Calculated properties

Task: estimate the HSE result for Sr$_2$MnTaO$_6$ (C2/m, #12).
Answer: magnitude of the largest Mn magnetic moment within atomic spheres 3.32 μ_B

Q: What does HSE give for K(O$_2$)F$_2$ (C2/m, #12)?
A: The magnitude of the largest O magnetic moment within atomic spheres is 0.31 μ_B.

Task: estimate the HSE result for YCrBr$_6$ (C2, #5).
Answer: magnitude of the largest Cr magnetic moment within atomic spheres 2.93 μ_B

Q: What does HSE give for MnFe(PO$_4$)$_2$ (Pmc2$_1$, #26)?
A: The magnitude of the largest Fe magnetic moment within atomic spheres is 4.02 μ_B and the magnitude of the largest Mn magnetic moment within atomic spheres is 3.28 μ_B.

Task: estimate the HSE result for Mn$_3$In$_2$Cl$_8$ (C2/m, #12).
Answer: magnitude of the largest Mn magnetic moment within atomic spheres 4.49 μ_B

Task: estimate the HSE result for Ca$_2$LaMoO$_6$ (P2$_1$/c, #14).
Answer: magnitude of the largest Mo magnetic moment within atomic spheres 0.52 μ_B

Task: estimate the HSE result for Ag6NiBr12 (R-3).
Answer: magnitude of the largest Ni magnetic moment within atomic spheres 1.61 μ_B

Task: estimate the HSE result for BaSr$_2$CrF$_8$ (P-1, #2).
Answer: magnitude of the largest Cr magnetic moment within atomic spheres 3.11 μ_B

Q: What does HSE give for KNaCuF$_6$ (P312, #149)?
A: The magnitude of the largest Cu magnetic moment within atomic spheres is 0.53 μ_B and the magnitude of the largest F magnetic moment within atomic spheres is 0.14 μ_B.

Q: What does HSE give for Fr$_2$OsO$_3$ (P6$_3$/mmc, #194)?
A: The magnitude of the largest Os magnetic moment within atomic spheres is 0.72 μ_B and the magnitude of the largest O magnetic moment within atomic spheres is 0.18 μ_B.

Task: estimate the HSE result for MnVO$_4$ (Imma, #74).
Answer: magnitude of the largest Mn magnetic moment within atomic spheres 3.29 μ_B

Task: estimate the HSE result for GdFeO3 (Pnma).
Answer: magnitude of the largest Gd magnetic moment within atomic spheres 6.87 μ_B and magnitude of the largest Fe magnetic moment within atomic spheres 3.98 μ_B

Task: estimate the HSE result for Hg$_2$V$_3$Br$_8$ (C2/m, #12).
Answer: magnitude of the largest V magnetic moment within atomic spheres 2.23 μ_B

Q: What does HSE give for KAg$_2$BiF$_8$ (P-1, #2)?
A: The magnitude of the largest Ag magnetic moment within atomic spheres is 0.59 μ_B and the magnitude of the largest F magnetic moment within atomic spheres is 0.16 μ_B.

Task: estimate the HSE result for La$_2$ScTiS$_6$ (P2$_1$/c, #14).
Answer: magnitude of the largest Ti magnetic moment within atomic spheres 0.77 μ_B

Q: What does HSE give for Tl$_2$Ni$_2$O$_5$ (P4/mmm, #123)?
A: The magnitude of the largest Ni magnetic moment within atomic spheres is 1.35 μ_B and the magnitude of the largest O magnetic moment within atomic spheres is 0.23 μ_B.

Q: What does HSE give for Fr4FeSbCl12 (P4/mmm)?
A: The magnitude of the largest Fe magnetic moment within atomic spheres is 4.13 μ_B.

Task: estimate the HSE result for K$_2$VH$_2$F$_8$ (P2$_1$/c, #14).
Answer: magnitude of the largest V magnetic moment within atomic spheres 0.77 μ_B

Q: What does HSE give for BeCoSi$_2$O$_6$ (Ibam, #72)?
A: The magnitude of the largest Co magnetic moment within atomic spheres is 2.55 μ_B.

Q: What does HSE give for MgMnTeO$_6$ (P-31c, #163)?
A: The magnitude of the largest Mn magnetic moment within atomic spheres is 2.61 μ_B.

Measurements on MnInO3 (P63cm) find an ordered moment of 3.25 μB (hexagonal manganite, for Mn, 1.5 K, neutron powder diffraction).
Task: estimate the HSE result for h-MnInO$_3$ (P6$_3$cm, #185).
Answer: magnitude of the largest Mn magnetic moment within atomic spheres 3.27 μ_B

Task: estimate the HSE result for Cu$_2$Al$_6$O$_5$(BO$_3$)$_4$ (Cm, #8).
Answer: magnitude of the largest Cu magnetic moment within atomic spheres 0.76 μ_B and magnitude of the largest O magnetic moment within atomic spheres 0.13 μ_B

Task: estimate the HSE result for K2NaNbOF5 (I4mm).
Answer: magnitude of the largest Nb magnetic moment within atomic spheres 0.39 μ_B

Task: estimate the HSE result for BaCrP$_2$O$_7$ (P-1, #2).
Answer: magnitude of the largest Cr magnetic moment within atomic spheres 3.14 μ_B

Task: estimate the HSE result for C2H12CuN8O8 (C2/c).
Answer: magnitude of the largest Cu magnetic moment within atomic spheres 0.71 μ_B

Q: What does HSE give for KNaWBr$_6$ (P-31c, #163)?
A: The magnitude of the largest W magnetic moment within atomic spheres is 1.36 μ_B.

Q: What does HSE give for CsNiH$_3$ (P6$_3$/mmc, #194)?
A: The magnitude of the largest Ni magnetic moment within atomic spheres is 1.11 μ_B.

Q: What does HSE give for ZnFeSiO4·H2O (Cc)?
A: The magnitude of the largest Fe magnetic moment within atomic spheres is 3.45 μ_B.

Task: estimate the HSE result for Ba$_4$MnSb$_3$O$_{12}$ (Im-3m, #229).
Answer: magnitude of the largest Mn magnetic moment within atomic spheres 4.22 μ_B

Q: What does HSE give for CuPtCl$_5$ (C2/c, #15)?
A: The magnitude of the largest Cu magnetic moment within atomic spheres is 0.25 μ_B.

Q: What does HSE give for Yb2Cu(BO3)2 (C2/m)?
A: The magnitude of the largest Yb magnetic moment within atomic spheres is 0.50 μ_B.

Q: What does HSE give for Ba2LaWO6 (C2/m)?
A: The magnitude of the largest W magnetic moment within atomic spheres is 0.40 μ_B.